KInSe2 (C2/c): calculated and measured properties

Volume. In the lab it is 31.17 Å³/atom (diffraction). Calculations give 32.44 Å³/atom with AM05, 31.33 Å³/atom with r2SCAN+D3, 32.51 Å³/atom with HSE, 31.67 Å³/atom with r2SCAN+D4, 29.76 Å³/atom with LDA, 32.51 Å³/atom with revTPSS, 31.73 Å³/atom with vdW-DF-cx, 34.24 Å³/atom with B3LYP, 31.84 Å³/atom with SCAN, 32.54 Å³/atom with PBE0, 31.44 Å³/atom with GGA-PBEsol, 31.26 Å³/atom with HSEsol, 32.17 Å³/atom with r²SCAN and 33.42 Å³/atom with GGA-PBE.